Simulation summary

Crystal, Space group, System, Method, Calculated energy gap [eV], experiment
Al2MgO4 spinel, -, "uniaxial [001] strain of -3%, laterally clamped", HSE06@PBE, 7.37, -
half-Heusler PdSbSc, -, under 6 GPa pressure, HSE06 hybrid DFT, 0.53, PdSbSc (F-43m) at ambient pressure: band gap 0.23 eV
cubic AlP, -, "+2% biaxial strain in (001), no Poisson relaxation", B3LYP, 3.01, "unstrained AlP (F-43m): band gap 2.45 eV (300 K, indirect)"
3C-SiC, F-43m, -, rSCAN, 1.74, "band gap 2.2 eV (3C, 298 K)"
CrB-type BNb, -, under +1.12% shear between [010] and [001], r2SCAN meta-GGA, 0.00, "unstrained BNb (Cmcm): band gap 0 eV (a metal, no gap)"
LaZn5, "P6/mmm, No. 191", -, optB88-vdW, 0.00, -
AlIn2N3, "P-3m1, No. 164", -, WC+SOC, 1.15, -
AlGaIn2N4, "P-42m, No. 111", -, DFT-LDA, 0.95, -
CaMg2Sb2, "P-3m1, No. 164", "(0001) biaxial strain, ε = -1.5%", PBE0@PBE, 2.19, -
hexagonal La2O3, "P-3m1, No. 164", -, GW (G₀W₀@PBE), 5.40, band gap 5.5 eV
SeV, "P6_3/mmc, No. 194", lattice fixed to that of NiSe, HSE03, 0.00, -
rock-salt NaCl, Fm-3m, -, GW (G₀W₀@PBE), 8.13, band gap 8.81 eV